With PET-OMAD-S (machine-learned potential), we obtain for cubic perovskite SrNbO3 (Pm-3m) (+0.8% uniaxial strain along [111]) a mean atomic volume of 13.0 Å^3/atom. As measured, unstrained SrNbO3 (Pnma) has a volume of 13.07 Å³/atom (diffraction).
With PET-OMAD-S (machine-learned potential), we obtain for Ca2InVO6 (P4/mmm, #123) a mean atomic volume of 12.3 Å^3/atom.
With DFT (PBE), we obtain for Na2TaNbO6 (P4/m, #83) (remark: without LO-TO splitting) a highest phonon wavenumber at q = 0 (without LO–TO splitting) of 867 cm-1.
Calculations on Li6GeWS8 (P-42m, #111) with PET-MAD-S 1.6 (machine-learned potential) yield a lowest q = 0 optical phonon frequency ν_opt (minus sign if imaginary) of 25.18 cm-1.
With DFT (PBE), we obtain for B2 TiRu (Pm-3m) an average DOS within approximately ±0.2 eV of the Fermi level of 0.254 states/eV per atom, a Fermi-surface average of vF of 7.060 10⁵ m/s, a polarization-averaged intraband plasma energy of 4.694 eV and a direction-averaged ρλ of 15.67 10⁻¹⁶ Ω m².
Calculations on Cs4CaPb3Br12 (Im-3m, #229) with MACE-MPA-0 (machine-learned potential) yield a K0 of 20 GPa.
Calculations on HfCoNiSi2 (I-4m2) (+3% uniaxial strain along [001]) with DFT (PBE) yield a mean lateral strain ε_lat of -1.101 %.
Calculations on vacancy-ordered double perovskite Cs2SnCl6 (Fm-3m) (+1.5% biaxial strain in the (001) plane) with DFT (PBEsol) yield a theoretical band gap of 2.59 eV. In the lab, unstrained Cs2SnCl6 (cubic vacancy-ordered double perovskite, Fm-3m) shows an optical gap of 3.97 eV (powder, UV-visible reflectance/absorption).
With DFT (PBEsol), we obtain for HgGeO3 (R32) (at 12 GPa) a relative change in volume ΔV/V0 of -6.194 %.
Calculations on GaBNAs (R3m, #160) with DFT (PBE) (remark: doubtful: it includes the strain energy of another functional's geometry) yield an E_form of -0.23 eV/atom.
With DFT (PBEsol), we obtain for GeSb2SeTe3 (R3m, #160) ([0001] axis strained uniaxially by +1.2%) a mean atomic volume of 27.8 Å^3/atom.
Calculations on Y3InO (Pm-3m, #221) with MACE-MPA-0 (machine-learned potential) yield a mean atomic volume of 22.4 Å^3/atom.
Calculations on ordered Ge0.5Si4.5C (P3m1, #156) (+0.75% (0001) biaxial strain) with GFN1-xTB (tight binding) yield a mean atomic volume of 18.9 Å^3/atom.
Calculations on cubic CsO4Cl ([110] axis strained uniaxially by -1%) with DFT (PBE) (remark: without LO-TO splitting) yield a highest phonon wavenumber at q = 0 (without LO–TO splitting) of 1014 cm-1.
With DFT (PBEsol), we obtain for AuCu3-type YSn3 a lowest q = 0 optical phonon frequency ν_opt (minus sign if imaginary) of 75.08 cm-1.
With MACE-MPA-0 (machine-learned potential), we obtain for La2GeSiO7 (Cm) a mean atomic volume of 15.6 Å^3/atom.